Calculated properties

Within HSE12s, LaSeO₃F (0 1 0) (space group P2₁/m, no. 11) (11.1 Å thick layer) (remark: doubtful: the cells may differ in a second way, such as a distortion that only some of them made, so their differences needn't come from the stated change) is found to have a calculated lowest direct bandgap of 5.664 eV.
A sheet of molybdenum ditelluride (space group P6̄m2, no. 187) (layer number N = 1) was studied in r2SCAN+rVV10, where its calculated lowest direct bandgap equals 1.173 eV. Experimentally, MoTe2 (P63/mmc) has a smallest direct gap of 1.06 eV (roughly, as the A exciton's energy, at an unstated temperature, by spectroscopic ellipsometry, on exfoliated multilayer flakes).
Within r2SCAN, a (311) film of lithium oxide (t ≈ 14 Å, outermost Li atoms replaced with Cu) is found to have a calculated lowest direct bandgap of 2.434 eV.
Within rev-vdW-DF2, barium hexafluorosilicate (1 1 0) (space group Fm3̄m, no. 225) (15.1 Å thick layer) is found to have a calculated lowest direct bandgap of 4.570 eV.
Within r2SCAN, AgSbSe (0 1 0) (space group Pnma, no. 62) (4.3 Å thick layer) is found to have a calculated lowest direct bandgap of 0.518 eV.
Sr₄SbBr₅ (0 1 0) (space group C2/m, no. 12) (9.2 Å thick layer) was studied in HISS, where its calculated lowest direct bandgap equals 1.785 eV.
Within HSE06, a sheet of Ag₂WSe₄ (space group I4̄2m, no. 121) (layer number N = 1) is found to have a calculated lowest direct bandgap of 2.060 eV and a hole conductivity effective mass (directional harmonic mean) of 0.441 mₑ.
Within sX-LDA, Pb₄SSeTe₂ (space group Cm, no. 8) is found to have a calculated lowest direct bandgap of 0.646 eV.
Within r2SCAN, the (100) surface of Hf2Ni2AlSb (space group I-42d) (10.5 Å film) (remark: doubtful: the gap is so narrow that the bands may be crossed or inverted) is found to have a calculated lowest direct bandgap of 0.099 eV.
Within HSE06, Cd₃STe₂ (1 0 0) (space group Imm2, no. 44) (11.1 Å thick layer) is found to have a calculated lowest direct bandgap of 2.176 eV.
LiNbO3-type magnesium titanate (112̄0) (space group R3c, no. 161) (7.6 Å thick layer) was studied in vdW-DF3-opt1, where its calculated lowest direct bandgap equals 3.206 eV. Measurements on bulk MgTiO3 (geikielite, R-3) find a band gap of 3.7 eV.
BiAs₃Se₆ (0 1 0) (space group P2₁/m, no. 11) (3.8 Å thick layer) was studied in HSE06, where its calculated lowest direct bandgap equals 2.191 eV.
Within HSE06, Zn₂ZrF₈ (0 0 1) (space group C2/m, no. 12) (8.5 Å thick layer) is found to have a calculated lowest direct bandgap of 7.236 eV.
Within HSEsol, Rb₂NaAs (112̄0) (space group P6₃/mmc, no. 194) (10.8 Å thick layer) is found to have a calculated lowest direct bandgap of 0.574 eV.
Mg₂STe (1 1 0) (space group I4̄2d, no. 122) (6.4 Å thick layer) was studied in HSE06, where its calculated lowest direct bandgap equals 3.372 eV.
AlSiCN (112̄0) (space group P3m1, no. 156) (6.2 Å thick layer) was studied in HSEsol, where its calculated lowest direct bandgap equals 3.406 eV.
Within LDA, Cs₃Rb₂CuSb₂ (space group R3̄m, no. 166) is found to have a calculated lowest direct bandgap of 0.961 eV.
Within HISS, the (001) surface of BaTeS3 (space group Pnma) (11.0 Å film) is found to have a calculated lowest direct bandgap of 3.317 eV.
AuTlBr₄ (space group C2/m, no. 12) was studied in HSE06, where its calculated lowest direct bandgap equals 1.657 eV.
Within HSE06, the (010) surface of Ga2Al3As3Sb2 (space group Imm2) (8.3 Å film) is found to have a calculated lowest direct bandgap of 1.522 eV.
CsPO₂H₂ (0 0 1) (space group Pnma, no. 62) (11.9 Å thick layer) was studied in HSE06, where its calculated lowest direct bandgap equals 5.992 eV.
scheelite-type lithium lutetium fluoride (1 0 1) (9.2 Å thick layer) was studied in HISS+SOC, where its calculated lowest direct bandgap equals 9.428 eV. Experimentally, bulk LiLuF4 (scheelite, I41/a) has a band gap of 10.4 eV (single crystal).
Within HISS+SOC, CsOsNO₃ (0 1 0) (space group Pnma, no. 62) (3.6 Å thick layer) is found to have a calculated lowest direct bandgap of 5.212 eV.
Cd₃Zn₂S₂Te₃ (1 0 0) (space group Imm2, no. 44) (6.4 Å thick layer) was studied in LDA, where its calculated lowest direct bandgap equals 0.885 eV.